DFT results

formula & symmetry & case & expt. & functional & remark & conduction band minimum below the vacuum level [eV] \\
\hline
Al$_2$In$_4$Te$_3$Se$_3$ & - & 2D sheet & - & DFT-PBEsol & doubtful & 3.89 \\
MoSi3C4 & P3m1 & (11-20) surface, 6.2 Å film & - & WC & - & 4.76 \\
Ga3Al2P3As2 & R3m & (11-20) surface, 7.8 Å film & - & DFT (LDA) & - & 4.46 \\
SiGe & Pmma & (100) surface, 7.9 Å film, hydrogen-capped & - & HSEsol & - & 3.16 \\
(110) ZrSSe surface & No. 74 & film 10.7 angstroms in thickness & - & SCAN & - & 5.16 \\
(001) scheelite-type LuVO$_4$ surface & No. 88 & film 5.5 angstroms in thickness & - & vdW-DF2 & - & 4.69 \\
ordered PbSe$_{0.5}$S$_{0.5}$ & - & 2D sheet & - & DFT-PBE & - & 3.09 \\
(110) zincblende ZnS surface & - & film 15.1 angstroms in thickness & electron affinity 3.8 eV ((110) face, photoemission ionisation energy minus band gap) & DFT (LDA) & - & 3.87 \\
GeSb$_2$Te$_4$ & No. 160 & 2D sheet, 1 ML & - & DFT-HSE06 & doubtful & 4.12 \\
ScSb3Se2Te4 & Pm & sheet, 1 layer & - & r²SCAN+rVV10 & doubtful & 4.40 \\
(100) ordered In$_{0.4}$Al$_{0.6}$P surface & No. 44 & film 8.0 angstroms in thickness & - & DFT-PBEsol & - & 4.16 \\
(010) SiO$_2$ surface & No. 33 & film 7.1 angstroms in thickness & SiO2 (amorphous): electron affinity 0.9 eV (298 K) & DFT (LDA) & - & 4.24 \\
In$_3$Ga$_3$Se$_2$Te$_4$ & No. 8 & 2D sheet, 2 layers thick & - & PBE+D3(BJ) & doubtful & 4.11 \\
(010) Li$_3$Al$_2$GaO$_6$ surface & No. 12 & film 8.5 angstroms in thickness & - & r²SCAN+D4 & - & 2.16 \\
(110) half-Heusler NbFeSb surface & - & film 4.2 angstroms in thickness & - & DFT-PBE & doubtful & 3.85 \\
(110) rocksalt LiI surface & - & film 4.3 angstroms in thickness & LiI (Fm-3m): electron affinity 1.4 eV & DFT-PBE & - & 2.17 \\
(11$\bar{2}$0) NaHFCl surface & No. 160 & film 10.2 angstroms in thickness & - & PBE0@PBE & - & 1.50 \\
(11$\bar{2}$0) ordered In$_{0.4}$Ga$_{0.6}$As surface & No. 160 & film 8.2 angstroms in thickness & - & DFT-PBE & - & 3.73 \\
(110) CsCl-type RbBr surface & - & film 11.5 angstroms in thickness & - & DFT (LDA) & - & 1.75 \\
GaN & - & film, in (110) orientation,, ~11 Å thick, outermost Ga replaced by B & - & PBE+D4 & - & 4.88 \\
Janus SnSSe & P3m1 & sheet, 2 layers & - & optB88-vdW & doubtful & 5.82 \\
(0001) hexagonal Na$_3$Bi surface & No. 194 & film 19.3 angstroms in thickness & - & DFT (LDA) & - & 2.50 \\
(110) LiAlH$_4$ surface & No. 215 & film 5.7 angstroms in thickness & - & DFT-r2SCAN & - & 2.30 \\
LaAlO3 & I4/mcm & (100) surface, 5.4 Å film & - & DFT-PBE & - & 2.09 \\